First-principles data

Task: estimate the G0W0 with spin-orbit coupling result for SrPbTi2O6 in Amm2.
Answer: calculated band gap 3.5 eV
Experimentally, Pb0.5Sr0.5TiO3 (alloy) has an optical gap of 3.55 eV (film).

Task: estimate the HSE06 result for CuMg30AlO32 in P4/mmm.
Answer: calculated band gap 3.5 eV

Q: What does r2SCAN give for As2Se5 in No. 2?
A: The calculated band gap is 1.7 eV.

Q: What does HSE06 give for hexagonal BiPO4 in P3121?
A: The calculated band gap is 5.8 eV.
When BiPO4 (P21/c) is measured, the band gap is 3.92 eV (powder, diffuse reflectance).

Task: estimate the an optimally tuned hybrid with spin-orbit coupling result for AgZn2BO4 in No. 121.
Answer: calculated band gap 2.7 eV

Task: estimate the HSE06 result for Al35WN36 in No. 8.
Answer: calculated band gap 1.6 eV

Task: estimate the HSE06 result for Mn2Ti3O8 in P4332.
Answer: calculated band gap 3.7 eV

Q: What does r2SCAN+rVV10 give for AgIn2I3 in No. 62?
A: The calculated band gap is 2.0 eV.

Q: What does HSE06 give for Hg8Cd15NbSe16S8 in No. 1?
A: The calculated band gap is 0.0 eV.

Q: What does HSE06+D3 give for FeW7S16 in No. 8 (ISPIN = 1)?
A: The calculated band gap is 0.6 eV.

Task: estimate the HSE06 result for LaYO2(O2) in No. 8.
Answer: calculated band gap 5.4 eV

Q: What does r2SCAN give for MgNi2Si2 in I4/mmm?
A: The calculated band gap is 0.0 eV.

Q: What does HSE06 give for Gd7YGa8O24 in No. 8?
A: The calculated band gap is 5.7 eV.

Task: estimate the an optimally tuned hybrid with spin-orbit coupling result for RbCuO in No. 139.
Answer: calculated band gap 3.7 eV

Task: estimate the r2SCAN result for YCu4Si2 in No. 136.
Answer: calculated band gap 0.0 eV

Q: What does r2SCAN+rVV10 give for BaZnP2O7 in No. 2?
A: The calculated band gap is 5.3 eV.

Q: What does G0W0 with spin-orbit coupling give for CsBF4 in No. 62?
A: The calculated band gap is 13.1 eV.

Task: estimate the HSE06 result for SrCa2WN4 in No. 61.
Answer: calculated band gap 3.7 eV

Task: estimate the HSE06 result for ZnBeGe2N4 in Pc.
Answer: calculated band gap 3.9 eV

Task: estimate the HSE06 result for CuMg2GaSe4 in I-4.
Answer: calculated band gap 2.2 eV

Task: estimate the HSEsol result for IrZn7Ge8As12P4 in No. 1.
Answer: calculated band gap 0.0 eV

Task: estimate the HSE06+D3 result for CrMo7F48 in No. 71.
Answer: calculated band gap 3.9 eV

Q: What does r2SCAN give for NbReSi in No. 189?
A: The calculated band gap is 0.0 eV.
As measured, NbReSi (phase not stated) has a band gap of 0 eV (a metal, no gap).

Q: What does HSE06 give for high-temperature Ru2Ge3?
A: The calculated band gap is 0.8 eV.
As measured, it has a band gap of 0.34 eV (tetragonal high-temperature phase, high-temperature phase, gap derived from resistivity, resistivity vs temperature).